Relaxed structures from a DFT study of Na on Nb's site in LiNbO3 (R3c)

They can include metastable forms and reference structures, such as a clean host or a free molecule. Learned potentials proposed many of the starting structures, and made any amorphous part.

A periodic cell (16 Li, 1 Na, 15 Nb and 48 O atoms, charge +2), relaxed in r2SCAN with forces of up to 0.22 eV/Å left:
80
Lattice="-5.1376 -8.8986 0 -10.2753 0 0 -5.1376 -2.9662 -9.2559" pbc="T T T"
Li -12.792 -7.453 -9.178
Li -10.168 -3.021 -9.217
Li -5.193 -3.042 -9.053
Nb -17.849 -10.454 -8.667
Nb -15.338 -5.928 -8.605
Nb -12.817 -10.434 -8.467
Nb -10.26 -5.94 -8.54
O -6.783 -6.129 -7.76
O -14.617 -4.454 -7.817
O -17.151 -8.889 -7.69
O -14.394 -7.321 -7.674
O -11.935 -6.158 -7.672
O -6.797 -2.928 -7.719
O -14.547 -10.624 -7.623
O -12.177 -8.849 -7.586
O -9.225 -7.235 -7.618
O -9.653 -4.379 -7.623
O -11.979 -2.852 -7.561
O -9.316 -10.329 -7.513
Li -7.744 -4.506 -7.168
Li -12.833 -4.548 -7.048
Li -15.289 -8.953 -6.936
Li -10.348 -8.721 -6.919
Nb -7.495 -7.553 -6.42
Nb -12.884 -7.404 -6.237
Nb -10.269 -2.96 -6.17
O -9.226 -10.75 -6.115
Na -5.404 -3.534 -6.137
O -10.463 -10.267 -5.525
O -16.198 -7.623 -5.367
O -13.584 -5.761 -5.409
O -8.028 -5.735 -5.426
O -6.766 -4.96 -5.392
O -16.116 -10.312 -5.325
O -13.811 -8.778 -5.319
O -11.2 -7.573 -5.326
O -11.394 -4.309 -5.331
O -8.607 -8.467 -5.242
O -8.675 -3.143 -5.204
Li -10.34 -5.93 -4.582
Li -7.662 -10.194 -4.539
Li -15.419 -6.033 -4.526
Li -7.818 -1.48 -4.526
Nb -15.399 -8.895 -3.895
Nb -10.231 -8.828 -3.909
Nb -12.808 -4.611 -3.842
Nb -7.762 -4.413 -3.698
O -4.331 -4.617 -3.169
O -11.931 -9.126 -3.097
O -9.524 -4.666 -3.064
O -12.27 -2.929 -3.136
O -6.926 -2.863 -3.066
O -4.109 -1.325 -3.076
O -6.803 -9.075 -3.043
O -14.747 -7.327 -3.02
O -9.574 -7.299 -3.023
O -9.253 -1.363 -3.035
O -11.926 -5.935 -2.947
O -6.806 -5.805 -2.868
Li -12.893 -7.524 -2.364
Li -7.706 -7.456 -2.252
Li -5.061 -2.957 -2.324
Li -10.354 -2.946 -2.345
Nb -7.684 -1.493 -1.595
Nb -2.567 -1.471 -1.614
Nb -5.146 -5.956 -1.549
Nb -10.21 -5.937 -1.548
O -8.375 -8.824 -0.75
O -10.982 -4.423 -0.78
O -8.641 -2.929 -0.826
O -11.148 -1.711 -0.804
O -13.528 -8.822 -0.721
O -11.207 -7.382 -0.679
O -8.59 -6.094 -0.67
O -5.791 -4.382 -0.706
O -3.579 -2.827 -0.737
O -6.034 -1.634 -0.694
O -6.097 -7.294 -0.64
O -13.745 -6.112 -0.649
Li -12.828 -4.396 -0.081

A periodic cell (16 Li, 1 Na, 15 Nb and 48 O atoms, charge +2, atomic moments summing to 1.7 μB), relaxed in r2SCAN with forces of up to 0.29 eV/Å left:
80
Lattice="-5.1376 -8.8986 0 -10.2753 0 0 -5.1376 -2.9662 -9.2559" pbc="T T T"
Li -12.765 -7.446 -9.196
Li -10.236 -2.958 -9.208
Li -5.155 -3 -9.077
Nb -18.012 -10.48 -8.611
Nb -15.317 -5.954 -8.627
Nb -12.798 -10.434 -8.464
Nb -10.243 -5.922 -8.549
O -14.509 -4.487 -7.913
O -9.379 -10.438 -7.777
O -17.181 -8.894 -7.699
O -14.372 -7.336 -7.676
O -11.91 -6.18 -7.667
O -6.741 -6.137 -7.717
O -6.798 -2.944 -7.714
O -14.53 -10.602 -7.611
O -9.211 -7.244 -7.639
O -9.641 -4.391 -7.611
O -11.909 -2.846 -7.61
O -12.133 -8.88 -7.547
Li -10.241 -8.832 -7.069
Li -12.757 -4.545 -7.076
Li -7.766 -4.51 -7.133
Li -15.295 -8.942 -6.942
Nb -7.514 -7.581 -6.441
Na -5.35 -3.736 -6.31
Nb -12.862 -7.405 -6.24
Nb -10.281 -2.927 -6.193
O -4.268 -2.013 -5.558
O -10.584 -10.515 -5.363
O -16.234 -7.634 -5.366
O -13.581 -5.775 -5.422
O -8.041 -5.764 -5.417
O -6.792 -4.98 -5.387
O -11.432 -4.274 -5.352
O -16.124 -10.304 -5.313
O -13.806 -8.769 -5.318
O -8.682 -8.609 -5.318
O -11.17 -7.591 -5.303
O -8.686 -3.146 -5.218
Li -10.363 -5.846 -4.578
Li -5.165 -6.038 -4.526
Li -7.84 -1.481 -4.515
Li -7.633 -10.188 -4.448
Nb -15.393 -8.88 -3.892
Nb -12.818 -4.583 -3.863
Nb -10.203 -8.695 -3.829
Nb -7.78 -4.397 -3.699
O -4.346 -4.591 -3.207
O -11.905 -9.091 -3.09
O -9.539 -4.649 -3.063
O -12.296 -2.902 -3.135
O -6.92 -2.834 -3.096
O -6.795 -9.053 -3.02
O -14.743 -7.312 -3.037
O -9.497 -7.226 -2.99
O -11.889 -5.906 -2.997
O -9.253 -1.358 -3.044
O -4.131 -1.257 -3.041
O -6.81 -5.775 -2.871
Li -10.365 -2.94 -2.353
Li -12.862 -7.472 -2.295
Li -5.055 -2.931 -2.332
Li -7.65 -7.415 -2.189
Nb -5.129 -5.928 -1.568
Nb -7.673 -1.497 -1.608
Nb -2.563 -1.445 -1.591
Nb -10.241 -5.933 -1.485
O -8.63 -2.957 -0.862
O -13.519 -8.825 -0.789
O -13.699 -6.061 -0.755
O -11.004 -4.374 -0.782
O -11.148 -1.686 -0.788
O -8.388 -8.808 -0.73
O -11.239 -7.345 -0.734
O -6.109 -7.267 -0.667
O -5.78 -4.367 -0.714
O -3.568 -2.817 -0.734
O -6.034 -1.634 -0.689
O -8.595 -6.074 -0.631
Li -12.836 -4.396 -0.1

A periodic cell (38 Li, 1 Na, 37 Nb and 114 O atoms, charge +2), relaxed in r2SCAN with forces of up to 0.10 eV/Å left:
190
Lattice="7.7065 10.3818 4.6279 12.8441 -1.4831 -4.6279 -5.1376 11.8649 -4.6279" pbc="T T T"
Li 7.683 10.321 -9
O 8.434 8.855 -7.728
O 6 10.418 -7.735
O 8.613 11.848 -7.559
Li 5.108 8.784 -7.216
Li 10.241 8.832 -7.094
Li 7.627 13.47 -6.977
Nb 10.255 5.944 -6.238
Nb 2.592 10.365 -6.215
O 8.719 11.443 -6.151
Nb 10.339 14.9 -6.225
Na 7.333 9.811 -6.1
O 6.017 8.296 -5.455
O 7.506 11.946 -5.544
O 6.847 5.68 -5.386
O 4.753 7.527 -5.442
O 9.535 7.56 -5.408
O 11.698 9.067 -5.353
O 1.876 11.911 -5.35
O 12.113 11.93 -5.384
O 6.81 14.595 -5.355
O 12.011 14.697 -5.354
O 9.609 16.45 -5.373
O 12.161 3.016 -5.339
O 9.297 4.567 -5.333
O 11.915 5.781 -5.332
O 1.56 9.011 -5.336
O -0.919 10.202 -5.35
O 4.221 10.211 -5.258
O 4.127 13.432 -5.333
O 11.857 17.943 -5.332
O 9.392 13.657 -5.208
Li 0.038 11.817 -4.685
Li 12.909 16.36 -4.737
Li 10.288 2.922 -4.61
Li 7.66 7.262 -4.561
Li 12.88 7.39 -4.621
Li 10.287 12.024 -4.562
Li 7.717 16.308 -4.627
Li 2.414 7.408 -4.505
Li 5.002 11.864 -4.516
Nb 12.844 13.23 -4.004
Nb -2.415 13.403 -4.004
Nb 10.265 -0.062 -3.886
Nb 7.723 4.405 -3.932
Nb 12.822 4.444 -3.896
Nb 10.308 8.738 -3.861
Nb -0.029 8.871 -3.938
Nb 2.538 13.325 -3.914
Nb 7.749 13.389 -3.91
Nb 10.271 17.77 -3.894
Nb 15.461 17.774 -3.949
Nb 5.053 8.941 -3.749
O 8.499 8.744 -3.21
O 13.721 17.499 -3.154
O 5.793 1.534 -3.058
O 3.233 6.022 -3.063
O 8.35 5.992 -3.069
O 13.69 8.69 -3.06
O 10.862 10.409 -3.137
O 16.075 10.421 -3.062
O 5.889 10.464 -3.069
O 13.828 11.938 -3.064
O 8.723 11.983 -3.068
O 6.034 13.105 -3.12
O 16.313 13.132 -3.053
O 11.202 13.157 -3.052
O 13.626 14.791 -3.079
O 3.253 14.858 -3.066
O 0.992 16.419 -3.066
O 16.425 16.376 -3.052
O 3.469 17.576 -3.073
O 8.549 -0.206 -3.029
O 10.927 1.532 -3.023
O 3.554 3.093 -3.045
O 8.674 3.056 -3.021
O 13.849 3.121 -3.01
O 11.156 4.244 -3.028
O 6.021 4.27 -3.049
O 13.511 6.002 -3.032
O 11.208 7.436 -2.962
O 0.946 7.523 -3.031
O -1.698 8.698 -3.049
O 3.331 8.722 -3.048
O 0.612 10.444 -3.023
O -1.685 11.991 -2.989
O 3.545 11.971 -3.028
O 0.841 13.145 -3.046
O -1.847 14.918 -3.031
O 8.411 14.907 -3.014
O 6.137 16.415 -3.04
O 11.26 16.427 -2.986
O 8.593 17.622 -3.026
O 10.941 19.327 -3.016
O 6.035 7.548 -2.931
Li 7.676 1.427 -2.312
Li -0.016 5.907 -2.276
Li 5.103 5.93 -2.305
Li 15.414 5.928 -2.309
Li 12.813 10.348 -2.296
Li 2.512 10.388 -2.272
Li 7.747 10.393 -2.299
Li 0.033 14.849 -2.332
Li 5.141 14.815 -2.33
Li 10.273 14.818 -2.286
Li 15.518 14.76 -2.32
Li 7.691 19.283 -2.301
Li 10.233 5.837 -2.236
Nb 12.975 16.082 -1.794
Nb 5.173 3.016 -1.657
Nb -0.038 2.934 -1.582
Nb 10.254 2.915 -1.6
Nb 2.542 7.389 -1.574
Nb 7.697 7.415 -1.61
Nb 12.896 7.392 -1.555
Nb 17.993 7.426 -1.594
Nb -0.023 11.832 -1.635
Nb 15.418 11.821 -1.593
Nb 5.14 11.877 -1.584
Nb 10.266 11.851 -1.612
Nb 2.589 16.284 -1.622
Nb 7.689 16.311 -1.596
Nb 5.106 20.786 -1.594
O 9.379 7.234 -0.753
O 17.271 8.974 -0.769
O 11.948 11.65 -0.77
O 1.586 14.899 -0.767
O 1.898 17.822 -0.805
O 4.143 19.358 -0.78
O 1.864 0.052 -0.671
O 4.166 1.594 -0.73
O 1.644 2.765 -0.664
O 6.801 2.776 -0.73
O 4.449 4.508 -0.744
O 9.606 4.491 -0.748
O 1.546 6.038 -0.718
O 11.878 6.032 -0.706
O 6.727 6.057 -0.727
O 4.224 7.241 -0.73
O 14.541 7.276 -0.683
O 12.142 8.942 -0.741
O 1.86 8.956 -0.733
O 7.04 8.97 -0.741
O 4.135 10.497 -0.746
O 9.277 10.493 -0.738
O 14.41 10.474 -0.719
O 19.562 10.488 -0.683
O 1.613 11.667 -0.725
O 6.818 11.7 -0.729
O 17.08 11.679 -0.746
O 4.462 13.406 -0.736
O 9.608 13.403 -0.736
O 14.727 13.378 -0.727
O 6.722 14.935 -0.716
O 11.859 14.983 -0.744
O 4.26 16.111 -0.727
O 9.371 16.144 -0.714
O 6.998 17.855 -0.723
O 1.671 20.579 -0.726
Li 7.73 4.442 0.015
Li 2.553 4.468 0.024
Li 5.139 8.897 0.033
Li 10.267 8.888 0.03
Li 15.425 8.909 0.045
Li 2.591 13.326 0.02
Li 7.714 13.339 0.036
Li 12.833 13.302 -0.009
Li 5.12 17.781 -0.005
Nb 5.161 5.937 0.708
Nb 10.291 5.927 0.709
Nb 2.551 10.349 0.719
Nb 12.834 10.348 0.714
Nb 7.698 10.381 0.717
Nb 5.146 14.835 0.723
Nb 10.256 14.837 0.711
O 3.474 5.795 1.567
O 5.825 7.482 1.576
O 10.945 7.469 1.579
O 3.542 9.006 1.582
O 8.689 9.019 1.586
O 13.803 9.01 1.617
O 6.015 10.205 1.567
O 11.145 10.201 1.591
O 8.388 11.925 1.593
O 6.133 13.458 1.602
O 8.609 14.643 1.606
O 5.821 16.363 1.625
Li 7.715 7.384 2.311
Li 5.107 11.848 2.333
Li 10.258 11.861 2.254

A periodic cell (16 Li, 1 Na, 15 Nb and 48 O atoms, charge +4), relaxed in HSE06 with forces of up to 0.55 eV/Å left:
80
Lattice="-5.1376 -8.8986 0 -10.2753 0 0 -5.1376 -2.9662 -9.2559" pbc="T T T"
Li -12.762 -7.334 -9.209
Li -10.129 -3.069 -9.226
Li -5.174 -3.026 -9.127
Nb -17.758 -10.426 -8.759
Nb -15.335 -5.929 -8.573
Nb -12.95 -10.263 -8.54
Nb -10.25 -5.912 -8.535
O -14.632 -4.471 -7.834
O -6.814 -2.96 -7.845
O -17.241 -8.895 -7.67
O -14.341 -7.273 -7.656
O -6.719 -6.182 -7.695
O -14.514 -10.601 -7.594
O -9.396 -10.297 -7.629
O -9.195 -7.157 -7.63
O -11.873 -6.223 -7.65
O -9.719 -4.368 -7.605
O -11.975 -2.768 -7.583
O -12.213 -8.92 -7.542
Li -12.76 -4.533 -7.22
Li -7.773 -4.514 -7.12
Li -10.354 -8.595 -6.983
Li -15.307 -8.911 -6.881
O -9.412 -10.86 -6.398
Nb -7.534 -7.578 -6.416
Nb -12.907 -7.358 -6.195
Nb -10.313 -2.944 -6.148
O -10.498 -10.581 -5.764
Na -4.983 -4.026 -5.803
O -8.715 -8.575 -5.354
O -13.532 -5.772 -5.373
O -8.055 -5.777 -5.388
O -6.87 -4.956 -5.399
O -16.085 -10.315 -5.297
O -13.851 -8.685 -5.292
O -16.308 -7.658 -5.33
O -11.226 -7.644 -5.318
O -11.436 -4.244 -5.3
O -8.766 -3.172 -5.19
Li -10.32 -5.887 -4.76
Li -7.633 -10.139 -4.472
Li -7.886 -1.449 -4.52
Li -5.252 -6.134 -4.382
Nb -15.409 -8.892 -3.873
Nb -10.198 -8.766 -3.874
Nb -12.761 -4.598 -3.786
Nb -7.767 -4.4 -3.706
O -4.273 -4.605 -3.221
O -11.862 -9.156 -3.096
O -6.982 -2.874 -3.067
O -4.091 -1.283 -3.125
O -6.775 -9.108 -3.008
O -14.824 -7.335 -2.998
O -9.558 -7.341 -2.971
O -9.498 -4.688 -3.022
O -12.269 -2.965 -3.05
O -9.239 -1.287 -3.021
O -11.893 -5.927 -2.91
O -6.782 -5.717 -2.867
Li -12.925 -7.547 -2.463
Li -5.047 -2.938 -2.356
Li -7.622 -7.436 -2.276
Li -10.308 -2.878 -2.338
Nb -10.23 -5.866 -1.582
Nb -7.665 -1.483 -1.597
Nb -2.547 -1.481 -1.594
Nb -5.137 -5.934 -1.516
O -8.658 -2.851 -0.817
O -11.187 -1.77 -0.78
O -8.275 -8.854 -0.657
O -13.459 -8.82 -0.726
O -11.15 -7.341 -0.666
O -13.745 -6.131 -0.665
O -8.62 -6.098 -0.655
O -10.953 -4.46 -0.72
O -5.729 -4.375 -0.694
O -3.593 -2.755 -0.722
O -6.074 -1.655 -0.671
O -6.121 -7.193 -0.635
Li -2.586 -4.367 -0.058

A periodic cell (16 Li, 1 Na, 15 Nb and 48 O atoms, charge +2), relaxed in HSE06 with forces of up to 0.39 eV/Å left:
80
Lattice="-5.1376 -8.8986 0 -10.2753 0 0 -5.1376 -2.9662 -9.2559" pbc="T T T"
Li -12.786 -7.454 -9.194
Li -10.169 -3.024 -9.242
Li -5.203 -3.047 -9.078
Nb -17.846 -10.451 -8.663
Nb -15.337 -5.943 -8.597
Nb -12.838 -10.433 -8.47
Nb -10.253 -5.938 -8.526
O -14.641 -4.487 -7.84
O -17.199 -8.896 -7.67
O -14.38 -7.281 -7.666
O -11.889 -6.199 -7.667
O -6.741 -6.159 -7.738
O -6.823 -2.893 -7.744
O -14.526 -10.652 -7.615
O -12.233 -8.876 -7.574
O -9.209 -7.186 -7.624
O -9.698 -4.394 -7.615
O -11.973 -2.805 -7.572
O -9.286 -10.325 -7.507
Li -7.751 -4.511 -7.194
Li -12.819 -4.56 -7.088
Li -10.359 -8.702 -6.97
Li -15.284 -8.953 -6.949
Nb -7.491 -7.555 -6.414
Nb -12.879 -7.412 -6.235
Na -5.414 -3.513 -6.178
Nb -10.273 -2.959 -6.162
O -9.217 -10.714 -6.124
O -10.4 -10.231 -5.549
O -16.236 -7.647 -5.358
O -13.519 -5.791 -5.4
O -7.985 -5.734 -5.408
O -6.774 -4.946 -5.382
O -16.06 -10.329 -5.314
O -13.825 -8.718 -5.301
O -8.615 -8.413 -5.254
O -11.234 -7.609 -5.325
O -11.411 -4.253 -5.318
O -8.728 -3.18 -5.197
Li -7.64 -10.181 -4.552
Li -10.359 -5.935 -4.594
Li -15.4 -6.047 -4.535
Li -7.851 -1.48 -4.531
Nb -15.402 -8.891 -3.888
Nb -10.228 -8.832 -3.918
Nb -12.806 -4.607 -3.842
Nb -7.761 -4.434 -3.698
O -4.288 -4.647 -3.166
O -11.885 -9.163 -3.093
O -12.309 -2.96 -3.111
O -6.983 -2.895 -3.056
O -4.097 -1.277 -3.083
O -6.764 -9.111 -3.037
O -14.797 -7.346 -3.001
O -9.626 -7.328 -3.011
O -9.488 -4.703 -3.047
O -9.245 -1.299 -3.022
O -11.919 -5.896 -2.945
O -6.805 -5.756 -2.847
Li -12.892 -7.526 -2.385
Li -10.348 -2.943 -2.355
Li -7.705 -7.461 -2.275
Li -5.061 -2.963 -2.339
Nb -7.676 -1.497 -1.589
Nb -2.573 -1.473 -1.612
Nb -5.146 -5.96 -1.531
Nb -10.213 -5.941 -1.549
O -8.339 -8.842 -0.752
O -10.937 -4.448 -0.766
O -8.654 -2.872 -0.816
O -11.202 -1.752 -0.794
O -13.468 -8.843 -0.711
O -11.224 -7.323 -0.656
O -13.773 -6.148 -0.652
O -8.635 -6.126 -0.668
O -5.732 -4.405 -0.689
O -3.59 -2.774 -0.727
O -6.071 -1.673 -0.69
O -6.113 -7.237 -0.631
Li -12.827 -4.388 -0.098

A periodic cell (16 Li, 1 Na, 15 Nb and 48 O atoms, charge +4), relaxed in DD-RSH-CAM with forces of up to 0.31 eV/Å left:
80
Lattice="-5.1376 -8.8986 0 -10.2753 0 0 -5.1376 -2.9662 -9.2559" pbc="T T T"
Li -5.25 -3.156 -9.25
Li -10.051 -3.04 -9.198
Li -12.731 -7.449 -9.14
Nb -17.663 -10.425 -8.873
Nb -15.351 -5.967 -8.619
Nb -10.258 -5.882 -8.54
Nb -12.794 -10.416 -8.403
O -14.638 -4.481 -7.949
O -17.325 -8.912 -7.668
O -6.693 -6.198 -7.665
O -14.487 -10.648 -7.579
O -14.352 -7.247 -7.645
O -9.186 -7.123 -7.64
O -11.853 -6.213 -7.64
O -9.719 -4.365 -7.61
O -6.725 -2.807 -7.631
O -11.992 -2.735 -7.618
O -9.415 -10.173 -7.466
O -12.221 -8.861 -7.514
Li -12.756 -4.512 -7.299
Li -7.724 -4.423 -7.149
Li -15.281 -8.953 -6.929
Li -10.418 -8.369 -6.904
O -4.334 -2.091 -6.507
Nb -7.552 -7.58 -6.422
Nb -12.927 -7.374 -6.212
Nb -10.309 -2.928 -6.162
Na -5.047 -4.227 -5.965
O -5.275 -1.852 -5.703
O -8.785 -8.6 -5.395
O -13.544 -5.783 -5.368
O -8.083 -5.808 -5.357
O -6.934 -4.967 -5.394
O -16.075 -10.306 -5.299
O -13.871 -8.661 -5.283
O -16.351 -7.669 -5.326
O -11.244 -7.625 -5.289
O -11.457 -4.216 -5.321
O -8.805 -3.185 -5.169
Li -10.358 -5.82 -4.759
Li -7.959 -1.461 -4.513
Li -7.618 -10.156 -4.433
Li -5.19 -6.155 -4.351
Nb -15.436 -8.894 -3.881
Nb -10.195 -8.68 -3.838
Nb -12.76 -4.605 -3.797
Nb -7.757 -4.406 -3.697
O -4.255 -4.664 -3.166
O -4.112 -1.245 -3.161
O -11.839 -9.131 -3.086
O -12.321 -2.956 -3.078
O -6.997 -2.858 -3.084
O -6.78 -9.124 -3.009
O -14.857 -7.35 -2.991
O -9.523 -7.289 -2.956
O -9.475 -4.663 -3.009
O -9.238 -1.254 -3.025
O -11.863 -5.889 -2.933
O -6.774 -5.691 -2.835
Li -12.932 -7.536 -2.584
Li -5.032 -2.961 -2.375
Li -10.342 -2.85 -2.365
Li -7.617 -7.438 -2.166
Nb -10.117 -5.836 -1.56
Nb -7.662 -1.496 -1.61
Nb -2.589 -1.461 -1.609
Nb -5.134 -5.938 -1.501
O -8.668 -2.838 -0.856
O -11.242 -1.792 -0.79
O -13.433 -8.81 -0.737
O -8.267 -8.84 -0.697
O -11.071 -7.358 -0.689
O -13.74 -6.159 -0.65
O -10.948 -4.468 -0.703
O -5.701 -4.407 -0.665
O -3.632 -2.732 -0.744
O -6.096 -1.67 -0.667
O -6.092 -7.209 -0.592
O -8.603 -6.083 -0.633
Li -2.606 -4.36 -0.095

A periodic cell (16 Li, 1 Na, 15 Nb and 48 O atoms, charge +2), relaxed in DD-RSH-CAM with forces of up to 0.13 eV/Å left:
80
Lattice="-5.1376 -8.8986 0 -10.2753 0 0 -5.1376 -2.9662 -9.2559" pbc="T T T"
Li -12.781 -7.453 -9.189
Li -10.163 -3.037 -9.248
Li -5.226 -3.067 -9.083
Nb -17.839 -10.443 -8.655
Nb -15.339 -5.948 -8.597
Nb -12.853 -10.436 -8.478
Nb -10.254 -5.943 -8.526
O -14.665 -4.492 -7.846
O -6.845 -2.897 -7.776
O -14.372 -7.264 -7.665
O -11.88 -6.214 -7.668
O -6.728 -6.165 -7.733
O -14.521 -10.664 -7.61
O -17.223 -8.887 -7.647
O -12.257 -8.891 -7.576
O -9.203 -7.17 -7.62
O -9.717 -4.405 -7.614
O -11.966 -2.79 -7.579
O -9.271 -10.331 -7.486
Li -7.754 -4.514 -7.206
Li -12.822 -4.568 -7.111
Li -15.281 -8.959 -6.95
Li -10.366 -8.721 -6.979
Nb -7.49 -7.543 -6.407
Nb -12.874 -7.421 -6.237
Na -5.434 -3.448 -6.233
Nb -10.279 -2.961 -6.159
O -9.19 -10.692 -6.135
O -10.369 -10.207 -5.565
O -16.249 -7.652 -5.356
O -13.483 -5.816 -5.388
O -7.933 -5.708 -5.425
O -6.745 -4.918 -5.37
O -16.042 -10.328 -5.312
O -13.833 -8.702 -5.302
O -11.247 -7.633 -5.322
O -11.419 -4.231 -5.309
O -8.611 -8.37 -5.245
O -8.749 -3.186 -5.199
Li -10.392 -5.956 -4.574
Li -7.623 -10.163 -4.545
Li -15.378 -6.056 -4.539
Li -7.899 -1.473 -4.503
Nb -15.404 -8.885 -3.894
Nb -10.226 -8.839 -3.919
Nb -12.798 -4.611 -3.835
Nb -7.755 -4.441 -3.708
O -4.266 -4.669 -3.158
O -11.863 -9.18 -3.093
O -12.32 -2.979 -3.091
O -7.013 -2.899 -3.051
O -4.081 -1.265 -3.098
O -6.753 -9.134 -3.043
O -14.823 -7.347 -3.006
O -9.655 -7.343 -3.004
O -9.468 -4.726 -3.041
O -9.233 -1.269 -3.028
O -11.906 -5.884 -2.946
O -6.806 -5.74 -2.839
Li -12.897 -7.521 -2.396
Li -7.707 -7.469 -2.28
Li -5.059 -2.975 -2.335
Li -10.344 -2.937 -2.343
Nb -7.674 -1.494 -1.589
Nb -2.576 -1.478 -1.617
Nb -5.147 -5.968 -1.525
Nb -10.209 -5.944 -1.548
O -8.331 -8.851 -0.769
O -10.914 -4.458 -0.76
O -8.67 -2.843 -0.821
O -11.225 -1.773 -0.796
O -13.433 -8.839 -0.703
O -8.644 -6.146 -0.67
O -5.71 -4.413 -0.688
O -3.603 -2.751 -0.724
O -6.087 -1.693 -0.689
O -11.229 -7.3 -0.633
O -6.125 -7.224 -0.631
O -13.786 -6.171 -0.648
Li -12.828 -4.377 -0.1

A periodic cell (16 Li, 16 Nb and 48 O atoms), relaxed in DD-RSH-CAM with forces of up to 0.17 eV/Å left:
80
Lattice="-5.1376 -8.8986 0 -10.2753 0 0 -5.1376 -2.9662 -9.2559" pbc="T T T"
Li -20.526 -11.851 -9.249
Li -12.83 -7.421 -9.248
Nb -17.964 -10.379 -8.549
Nb -12.83 -10.387 -8.547
Nb -15.398 -5.941 -8.546
Nb -10.263 -5.941 -8.543
O -14.452 -10.629 -7.67
O -9.313 -10.626 -7.682
O -17.358 -8.869 -7.668
O -12.225 -8.872 -7.668
O -14.394 -7.231 -7.669
O -9.256 -7.231 -7.666
O -11.886 -6.181 -7.668
O -6.746 -6.183 -7.673
O -14.791 -4.424 -7.67
O -9.658 -4.424 -7.665
O -11.821 -2.775 -7.673
O -6.68 -2.773 -7.673
Li -15.388 -8.911 -6.951
Li -10.257 -8.919 -6.951
Li -12.827 -4.452 -6.941
Li -7.677 -4.466 -6.93
Nb -12.834 -7.421 -6.227
Nb -7.695 -7.419 -6.233
Nb -10.265 -2.97 -6.234
Nb -5.13 -2.975 -6.238
O -16.011 -10.352 -5.355
O -10.87 -10.351 -5.362
O -13.852 -8.709 -5.356
O -8.711 -8.71 -5.354
O -13.448 -5.905 -5.351
O -8.302 -5.899 -5.364
O -11.283 -4.26 -5.361
O -6.147 -4.259 -5.367
O -13.784 -3.208 -5.355
O -16.357 -7.659 -5.346
O -11.217 -7.654 -5.344
O -8.648 -3.207 -5.347
Li -15.392 -5.968 -4.594
Li -10.262 -5.925 -4.647
Li -12.837 -1.493 -4.637
Li -7.683 -1.486 -4.62
Nb -15.404 -8.909 -3.916
Nb -10.257 -8.907 -3.918
Nb -12.83 -4.452 -3.916
Nb -7.697 -4.455 -3.916
O -14.796 -7.38 -3.05
O -11.888 -9.15 -3.047
O -6.751 -9.145 -3.041
O -9.652 -7.392 -3.039
O -11.823 -5.745 -3.04
O -6.683 -5.742 -3.041
O -9.317 -4.697 -3.048
O -4.178 -4.688 -3.037
O -12.227 -2.934 -3.041
O -7.086 -2.94 -3.042
O -9.259 -1.296 -3.036
O -4.123 -1.302 -3.037
Li -12.827 -7.428 -2.347
Li -7.691 -7.429 -2.31
Li -10.263 -2.964 -2.302
Li -5.119 -2.972 -2.325
Nb -10.267 -5.941 -1.606
Nb -5.13 -5.933 -1.602
Nb -7.697 -1.486 -1.6
Nb -2.562 -1.49 -1.6
O -13.449 -8.868 -0.727
O -8.31 -8.873 -0.724
O -11.277 -7.231 -0.736
O -6.146 -7.228 -0.733
O -13.786 -6.17 -0.723
O -8.648 -6.178 -0.723
O -10.871 -4.422 -0.73
O -5.741 -4.419 -0.727
O -8.713 -2.783 -0.731
O -3.577 -2.781 -0.728
O -11.217 -1.731 -0.726
O -6.08 -1.723 -0.72
Li -12.831 -4.454 -0.004
Li -5.11 -0.008 -0.002

A periodic cell (16 Li, 1 Na, 15 Nb and 48 O atoms, net moment 2 μB), relaxed in DD-RSH-CAM with forces of up to 0.15 eV/Å left:
80
Lattice="-5.1376 -8.8986 0 -10.2753 0 0 -5.1376 -2.9662 -9.2559" pbc="T T T"
Nb -18.003 -10.344 -8.561
Nb -10.275 -5.893 -8.576
Nb -12.893 -10.389 -8.532
Nb -15.372 -5.921 -8.55
O -9.356 -10.45 -7.875
O -14.577 -4.518 -7.851
O -6.933 -2.855 -7.791
O -14.562 -10.574 -7.654
O -17.364 -8.826 -7.655
O -14.388 -7.264 -7.667
O -9.241 -7.192 -7.693
O -11.881 -6.203 -7.673
O -11.888 -2.774 -7.668
O -12.2 -8.896 -7.605
O -6.74 -6.13 -7.594
O -9.716 -4.4 -7.645
Li -10.227 -8.821 -7.25
Li -12.786 -4.507 -7.089
Li -15.431 -8.877 -6.987
Li -7.734 -4.405 -7.014
Na -5.21 -3.04 -6.632
Nb -7.698 -7.384 -6.277
Nb -10.326 -2.904 -6.255
Nb -12.857 -7.435 -6.245
O -8.783 -8.722 -5.377
O -13.433 -5.89 -5.367
O -11.44 -4.176 -5.36
O -16.071 -10.306 -5.343
O -13.882 -8.706 -5.347
O -11.233 -7.733 -5.333
O -16.408 -7.642 -5.324
O -8.379 -5.916 -5.326
O -6.306 -4.571 -5.339
O -8.755 -3.203 -5.33
O -3.61 -2.956 -5.078
Li -7.635 -10.205 -4.608
Li -15.331 -5.952 -4.632
Li -10.283 -5.815 -4.641
O -4.758 -2.574 -4.607
Li -7.962 -1.521 -4.501
Nb -15.419 -8.864 -3.919
Nb -10.163 -8.734 -3.877
Nb -12.791 -4.495 -3.856
Nb -7.775 -4.515 -3.876
O -11.823 -9.25 -3.17
O -9.449 -4.682 -3.06
O -4.214 -4.717 -3.093
O -7.112 -2.962 -3.129
O -9.259 -1.28 -3.069
O -6.741 -9.135 -3.022
O -14.825 -7.355 -3.047
O -9.595 -7.298 -2.996
O -11.834 -5.813 -3.028
O -12.248 -2.971 -2.957
O -4.062 -1.137 -2.955
O -6.793 -5.743 -2.93
Li -5.118 -2.957 -2.6
Li -12.833 -7.41 -2.268
Li -10.278 -2.933 -2.332
Li -7.662 -7.4 -2.211
Nb -5.137 -5.911 -1.595
Nb -7.696 -1.489 -1.641
Nb -2.566 -1.446 -1.559
Nb -10.287 -5.873 -1.544
O -13.416 -8.848 -0.817
O -8.359 -8.798 -0.763
O -11.279 -7.23 -0.761
O -13.753 -6.116 -0.788
O -8.698 -2.823 -0.83
O -6.158 -7.192 -0.718
O -8.67 -6.088 -0.701
O -10.952 -4.385 -0.715
O -5.74 -4.403 -0.716
O -3.567 -2.74 -0.687
O -11.21 -1.68 -0.702
O -6.092 -1.711 -0.73
Li -15.38 -8.859 -0.015
Li -10.323 -8.856 -0.046
Li -7.679 -4.437 -0.015
Li -2.592 -4.413 -0.011
